Simulation summary

According to HSE06@PBE, a two-dimensional structure of GaIn4AlSe6 (remark: doubtful) has an E_vac − E_CBM of 4.10 eV.

According to LDA, CoBr2 (space group P-3m1) (no spin) has an atomic volume of 18.9 A^3/atom.

In experiments on unstrained CuAl (C2/m), the volume is 14.03 Å³/atom (diffraction). At the PET-OMAD-S (machine-learned potential) level, η2-CuAl (-0.8% [100] uniaxial strain) shows an atomic volume of 13.5 A^3/atom.

According to PBE, MgHgPtGd (space group F-43m) has an atomic volume of 21.4 A^3/atom.

According to PBE, Al2CoRu (space group Fm-3m) (-1.6% [111] uniaxial strain) has a D(E) averaged from about 0.2 eV below to about 0.2 eV above EF of 0.510 states/eV per atom, a mean Fermi speed of 4.696 10⁵ m/s, a strain energy of 3.218 meV per atom and a uniaxial stress σ (positive in tension) of -5.230 GPa.

At the RPBE level, Sn3Ge5 (space group Cm) shows a density of states at the Fermi level of 0.047 states/eV per atom.

At the PBE+U level, V2PdLi6F18 (space group C2) shows a largest atomic spin magnetic moment of 0.980 μ_B.

According to PET-OMat-S (machine-learned potential), TiWO4 (space group Cmmm) (remark: doubtful: it relaxed to a cell whose proportions differ from the given one's by over 8%; without LO-TO splitting) has a highest optical phonon frequency at Γ of 738 cm^-1.

According to r2SCAN, Zn3AuSbO6 (space group R-3c) (remark: doubtful) has an orientationally averaged effective hole mass (harmonic average) of 2.480 m_e.

According to LDA, ScFeLa2O6 (space group P4/mmm) has a heat of formation of -3.21 eV atom⁻¹.

At the PBE level, SnCd4SiO8 (space group F-43m) shows a CBM effective mass of 0.18 m_e.

According to PET-OMat-S (machine-learned potential), NiMo (space group P4/mmm) has a Voigt–Reuss–Hill shear modulus of 89.38 GPa, an E_VRH of 237.3 GPa, an elastic stiffness constant C11 of 403.1 GPa, an elastic stiffness constant C12 of 102.2 GPa, an elastic stiffness constant C13 of 194.8 GPa and an elastic stiffness constant C33 of 275.1 GPa.

According to HSE06, FeB2N3 (space group R32) (ferromagnetically ordered) has a largest atomic spin magnetic moment of 0.550 μ_B.

Measurements on Y2C3 (Pu2C3 type, I-43d) find a density of 5.09 g/cm³ (X-ray density; prepared at 70 kbar, 1300 C, X-ray diffraction). According to r2SCAN, yttrium sesquicarbide (Y2C3) (space group I-43d) (biaxially strained by +2.25% in the (001) plane) has a ρ_calc of 4.899 g/cm3, an average nearest-neighbour interatomic distance of 1.791 Å, a distance from carbon to the closest atom in its first coordination shell of 1.325 Å, a longest C–X distance (X = first-shell neighbor) of 1.338 Å and a strain component in the direction normal to (001) of -1.012 %.

According to PBE, magnesium tin nitride (MgSnN2) (space group R3m) has an atomic volume of 14.5 A^3/atom.

At the PBE level, Au3AsS3 (space group R3m) shows a CBM effective mass of 0.24 m_e.

At the PET-MAD-S 1.6+D3(BJ) (machine-learned potential) level, Mo3WS4Se4 (space group P3m1) (-3% [11-20] uniaxial strain) shows an atomic volume of 18.8 A^3/atom.

At the HSE06@PBE level, a two-dimensional structure of Bi3Sb3SeS2Te6 (ε_biax = -1.6% in plane) (remark: doubtful) shows an E_vac − E_CBM of 3.51 eV.

At the PBEsol level, InScN2 (space group Pna21) (remark: doubtful) shows an orientationally averaged effective hole mass (harmonic average) of 4.103 m_e.

According to PBEsol, CoAl2Ni (space group Cm) has a ρ_calc of 6.024 g/cm3, an average nearest-neighbour interatomic distance of 2.440 Å, a unit-cell edge length a of 8.773 Å, a length of lattice vector b of 2.762 Å, a lattice parameter c of 4.085 Å and a lattice angle β of the conventional cell of 107.1 °.

According to GW (G0W0@PBE), Al2GaYN4 (space group P3m1) (at the lattice parameters of ScGaAl2N4) has a computed minimum vertical band gap of 3.561 eV.

At the PBE+D4 level, InAl2N3 (space group Cm) (+2.4% biaxial strain in the (010) plane) shows a computed electronic band gap of 1.31 eV.

At the PBE level, rhombohedral antimony (biaxially strained by -2% in the (0001) plane) (remark: doubtful) shows a D(E) averaged from about 0.2 eV below to about 0.2 eV above EF of 0.166 states/eV per atom.

At the rSCAN level, CuAgN (space group P63/mmc) (initial space group P63/mmc) shows a computed electronic band gap of 0.00 eV.